Calculated properties

1. Pd2 V5 (space group I4/mmm, No. 139): PET-OMat-S (machine-learned potential) volume 14.0 Å³/atom
2. PF4 (space group P1): PET-MAD-S 1.6+D3(BJ) (machine-learned potential) volume 14.9 Å³/atom
3. Co1 Ni2 Ta1 (space group P4/mmm, No. 123): PBEsol volume 11.8 Å³/atom
4. P4 S9 (space group P2₁/c, No. 14): r²SCAN+D3(BJ) volume 24.9 Å³/atom; vs lab value: volume 25.03 Å³/atom (diffraction)
5. O8 Ru2 Ta1 V1 (space group Imm2, No. 44): r²SCAN volume 10.5 Å³/atom
6. As1 Te1 (space group Fm3̄m, No. 225), +0.5% uniaxial strain along [001]: PBEsol+SOC volume 25.1 Å³/atom
7. Al1 Ti3 (space group P6₃/mmc, No. 194), +2.4% biaxial strain in the (10-10) plane: HSE06 volume 16.9 Å³/atom; vs lab value: unstrained Al1 Ti3 (P63/mmc): volume 16.72 Å³/atom (300 K, diffraction)
8. Fe6 In2 Pb3 Sn1 (space group Imm2, No. 44), at 9 GPa: PBEsol (remark: not the ground state) volume 16.8 Å³/atom
9. La2 O6 Pb1 Ti1 (space group R3, No. 146): SevenNet-0 (machine-learned potential) volume 16.1 Å³/atom
10. Cu2 K2 S1 Te1 (space group Amm2, No. 38): HSE06 volume 32.3 Å³/atom
11. Cr1 Cu5 (space group Cmmm, No. 65): PBEsol volume 11.8 Å³/atom
12. La2 Nb2 O7 (space group C2/m, No. 12): r²SCAN volume 17.4 Å³/atom